Calculated properties

Compound & Symmetry & System & measured & Theory & Result \\
\hline
hexagonal CuS & - & Br$_{S}$ center (4-fold site), with 5.56% bromine & - & r2SCAN & lattice constant a 3.790 Å; lattice constant c 16.45 Å; mean distance from the doped site to its 4 nearest neighbours 2.554 Å; change in volume per atom 1.746 % \\
NaNbO3 & R3c & - & a = 5.481, c = 13.685 Å (12 K, neutron powder diffraction); NaNbO3 (orthorhombic, Pbcm): density = 4.55 g/cm³ & PBEsol & lattice constant a 5.489 Å; lattice constant c 13.70 Å; density 4.568 g/cm³; mean distance to the nearest neighbour 1.998 Å; shortest distance between two atoms 1.895 Å \\
Cd$_3$HgZnTe$_5$ & Cm, monoclinic & Sb$_{Cd}$ center (site 3 of 3), 1 in every 9 substituted & - & PBEsol & lattice constant a 15.09 Å; lattice constant b 4.552 Å; lattice constant c 11.12 Å; mean distance from the doped site to its 4 nearest neighbours 3.003 Å; change in volume per atom 1.979 % \\
Li$_5$Al$_4$ & P$\bar{3}$m1, trigonal & Zn$_{Al}$ center (next to 4 Al and 10 Li), 1 in every 16 substituted & - & PBEsol & lattice constant a 4.421 Å; lattice constant c 8.319 Å; mean distance from the doped site to its 14 nearest neighbours 2.874 Å; change in volume per atom -0.703 % \\
orthorhombic PtGe & - & - & a = 5.719, b = 3.697, c = 6.084 Å (diffraction, on the paper's own axes) & PBEsol & lattice constant a 5.740 Å; lattice constant b 3.710 Å; lattice constant c 6.073 Å; density 13.75 g/cm³; mean distance to the nearest neighbour 2.487 Å; shortest distance between two atoms 2.487 Å \\
TiSi$_2$ & C2/c, monoclinic & As$_{Si}$ center (12-fold site), 1 in every 20 substituted & - & PBEsol & lattice constant a 3.519 Å; lattice constant b 13.42 Å; lattice constant c 3.561 Å; mean distance from the doped site to its 12 nearest neighbours 2.789 Å; change in volume per atom 0.712 % \\
HfO$_2$ & P4$_2$/nmc, tetragonal & N$_{O}$ center, doped with 25% nitrogen and biaxially strained by -2% in the (001) plane & - & PBEsol & lattice constant a 3.481 Å; lattice constant c 5.190 Å; mean distance from the doped site to its 2 nearest neighbours 2.170 Å; change in volume per atom 0.190 % \\
LaY & R3m, rhombohedral & - & - & r2SCAN & lattice constant a 3.701 Å; lattice constant c 53.33 Å \\